Calculated properties

At the r2SCAN+rVV10 level, HgInPSe (R3m) shows a computed least direct gap of 0.24 eV and a computed band gap with spin-orbit coupling of 0.15 eV.

According to r2SCAN meta-GGA, YSeF (P21/m) has a computed least direct gap of 2.57 eV.

According to r2SCAN meta-GGA, Y2O2(CN2) (P63/mmc) has a computed least direct gap of 4.37 eV.

At the r2SCAN+rVV10 level, BaTm2S4 (Pnma) (remark: 4f levels left out) shows a computed least direct gap of 2.04 eV.

At the r2SCAN meta-GGA level, RbInW2O8 (P-3m1) shows a computed least direct gap of 5.26 eV and a computed band gap with spin-orbit coupling of 5.20 eV.

According to r2SCAN meta-GGA, aluminum monoxycarbide (Pna21, #33) has a computed least direct gap of 3.81 eV.

According to r2SCAN meta-GGA, BaCa2O3 (P-3m1) has a computed least direct gap of 3.09 eV.

At the r2SCAN meta-GGA level, Pb2WO5 (C2/m, #12) shows a computed least direct gap of 3.59 eV and a computed band gap with spin-orbit coupling of 3.24 eV. Measurements on Pb2WO5 (C2/m) find a band gap of 3.9 eV (powder, UV/Vis reflectance absorption edge). Measurements on Pb2WO5 (C2/c) find a band gap of 3.4 eV (powder, UV/Vis reflectance edge).